First-principles data

| formula | symmetry | case | observed | theory | result |
|---|---|---|---|---|---|
| BiCuOSe (bismuth copper oxyselenide) | P4/nmm | based on the r2SCAN crystal structure | - | G0W0 from r2SCAN, plus r2SCAN's shift by spin-orbit coupling | computed least direct gap 0.70 eV |
| AgCuIn2Se4 | I-42m | - | AgCuIn2Se4 (alloy, I-42d): band gap 1.14 eV (film, optical absorption) | GW (G0W0 from HSE06) | computed least direct gap 0.90 eV |
| ordered Mg0.2Zn0.8O | P3m1 | - | Mg0.2Zn0.8O (wurtzite, P63mc): band gap 3.58 eV (film, 300 K, UV-Vis transmittance and reflectance); Mg0.2Zn0.8O (alloy, Fm-3m): smallest direct gap 4.73 eV (film, abstract says band gap) | GW (G0W0 from r2SCAN) | computed least direct gap 3.42 eV; computed band gap with spin-orbit coupling 3.40 eV; computed least direct gap with spin-orbit coupling 3.40 eV |
| cesium silver antimony chloride double perovskite | - | r2SCAN+rVV10 optimized structure | - | G0W0 from r2SCAN | computed least direct gap 3.98 eV |
| Ca3Cu2Zn2P4 | P-3m1 | - | - | GW (G0W0 from HSE06) | computed least direct gap 1.40 eV; computed band gap with spin-orbit coupling 1.00 eV; computed least direct gap with spin-orbit coupling 1.38 eV |
| Sr5Sn2Sb | I4/mcm | - | - | r2SCAN | computed least direct gap 0.39 eV; computed band gap with spin-orbit coupling 0.39 eV |
| PtSe2 | P-3m1 | on the r2SCAN structure | - | evGW0 | computed least direct gap 1.27 eV |
| ScTa6Cl18 | R-3 | - | - | r2SCAN | computed least direct gap 0.31 eV; computed band gap with spin-orbit coupling 0.28 eV |
| RbKBiF6 | P-31c | - | - | HSE06 | computed least direct gap 1.63 eV; computed band gap with spin-orbit coupling 1.54 eV |
| tetragonal silver tantalate | - | - | - | GW (G0W0 from r2SCAN) | computed least direct gap 3.70 eV; quasiparticle weight at valence top 0.75; quasiparticle weight at conduction bottom 0.80; computed band gap with spin-orbit coupling 3.53 eV; computed least direct gap with spin-orbit coupling 3.63 eV |
| alpha-vanadium pentoxide | Pmmn | r2SCAN+rVV10 optimized structure | smallest direct gap 2.3 eV (powder, diffuse reflectance) | G0W0 from PBE | computed least direct gap 3.49 eV |
| FrVS3 | P-1 | - | - | HSE06 | computed least direct gap 1.61 eV; computed band gap with spin-orbit coupling 1.61 eV |
| CuAl3P2Se2 | P-4m2 | - | - | GW (G0W0 from r2SCAN) | computed least direct gap 2.16 eV; computed band gap with spin-orbit coupling 2.14 eV; computed least direct gap with spin-orbit coupling 2.14 eV |
| cubic La2O3 | Ia-3 | - | La2O3 (C-form, Ia-3): optical gap 5.6 eV (film, onset of strong absorption, UV absorption edge) | GW (G0W0 from r2SCAN) | computed least direct gap 5.44 eV; computed band gap with spin-orbit coupling 5.27 eV; computed least direct gap with spin-orbit coupling 5.38 eV |
| body-centered cubic silver phosphate | - | based on the r2SCAN crystal structure | - | G0W0 from r2SCAN | computed least direct gap 2.56 eV |
| SrPtIO6 | P312 | - | - | HSE06 | computed least direct gap 1.38 eV |